According to r2SCAN meta-GGA, ordered Rb<sub>0.5</sub>Na<sub>0.5</sub>VO<sub>3</sub> in #81 has a volume of 21.2 Å³/atom.
According to r2SCAN+rVV10, BiGdTe<sub>3</sub> in #160 has a volume of 34.9 Å³/atom.
Experimentally, Pd15P2 (R-3) has a volume of 14.65 Å³/atom (diffraction). At the r2SCAN meta-GGA level, Pd<sub>15</sub>P<sub>2</sub> in #148 shows a volume of 14.9 Å³/atom.
At the optB86b-vdW level, OsSeI in P-3m1 (no spin) shows a volume of 24.8 Å³/atom.
According to r2SCAN meta-GGA, WGdBa<sub>2</sub>O<sub>6</sub> in #225 has a volume of 15.2 Å³/atom.
Measurements on CaPtF6 (R-3) find a volume of 14.64 Å³/atom (diffraction). At the HSE06 hybrid DFT level, CaPtF6 in R-3m shows a volume of 12.7 Å³/atom.
At the r2SCAN+rVV10 level, TiSc<sub>2</sub>B<sub>5</sub>C in #38 shows a volume of 9.1 Å³/atom.
According to r2SCAN meta-GGA, HfMg<sub>2</sub>O<sub>4</sub> in #227 has a volume of 11.4 Å³/atom.
At the r2SCAN0 level, Be<sub>2</sub>CaO<sub>3</sub> in #36 shows a volume of 8.9 Å³/atom.
At the r2SCAN meta-GGA level, Be<sub>2</sub>PtCo<sub>2</sub> in #139 shows a volume of 10.3 Å³/atom.
Experimentally, LiBO2 (P21/c) has a volume of 9.26 Å³/atom (diffraction). At the DFT (PBE) level, LiBO2 in P21/c shows a volume of 9.9 Å³/atom.
According to r2SCAN+rVV10, HfFe<sub>2</sub>Br<sub>10</sub> in #12 has a volume of 28.6 Å³/atom.
At the DFT (PBEsol) level, AgRh<sub>3</sub>Sr<sub>2</sub> in #166 shows a volume of 19.2 Å³/atom.
According to r2SCAN meta-GGA, AlNaB<sub>2</sub>O<sub>5</sub> in #9 has a volume of 12.5 Å³/atom.
At the r2SCAN meta-GGA level, Pt<sub>6</sub>CaC<sub>3</sub> in #187 shows a volume of 15.5 Å³/atom.
According to r2SCAN+U, Fe<sub>3</sub>As<sub>2</sub>O<sub>10</sub>H<sub>2</sub> in #2 has a volume of 11.1 Å³/atom.
Experimentally, MnRb2F6 (P63mc) has a volume of 15.67 Å³/atom (diffraction). According to r2SCAN+U+rVV10, hexagonal MnRb<sub>2</sub>F<sub>6</sub> has a volume of 15.5 Å³/atom.
At the DFT (PBE) level, BiCs<sub>3</sub>Br<sub>6</sub> in #14 shows a volume of 47.1 Å³/atom.
According to r2SCAN+U, Fe3O2F5 in C2221 has a volume of 11.2 Å³/atom.
According to r2SCAN meta-GGA, SnInPt<sub>2</sub> in #187 has a volume of 20.3 Å³/atom.
According to r2SCAN meta-GGA, CoVAs<sub>2</sub> in #164 has a volume of 15.0 Å³/atom.
According to r2SCAN+rVV10, GdI2Br in C2/m has a volume of 41.4 Å³/atom.
According to r2SCAN meta-GGA, LiTiIrSn in F-43m has a volume of 15.4 Å³/atom.
At the r2SCAN meta-GGA level, RuCuBa<sub>4</sub>O<sub>8</sub> in #12 shows a volume of 15.4 Å³/atom.
According to r2SCAN meta-GGA, RhO<sub>2</sub>H in #12 has a volume of 9.2 Å³/atom.
At the r2SCAN+U level, inverse spinel FeMn<sub>2</sub>O<sub>4</sub> in #74 shows a volume of 11.2 Å³/atom.
According to PBE+D3, S<sub>5</sub>Cl<sub>6</sub>O<sub>4</sub> in #5 has a volume of 23.0 Å³/atom.
At the r2SCAN meta-GGA level, MgPt2O4 in I41/a (no spin) shows a volume of 11.4 Å³/atom.
At the r2SCAN+rVV10 level, YLaH<sub>4</sub>Cl<sub>2</sub> in #6 shows a volume of 15.9 Å³/atom.
According to r2SCAN meta-GGA, Sn<sub>5</sub>Au<sub>4</sub>Mg in #12 has a volume of 23.5 Å³/atom.
At the HSE06 hybrid DFT level, LiBiC<sub>2</sub>O<sub>6</sub> in #5 shows a volume of 12.0 Å³/atom.
According to HSEsol, ordered Mg<sub>0.75</sub>Zn<sub>0.25</sub>Se in #221 has a volume of 19.6 Å³/atom.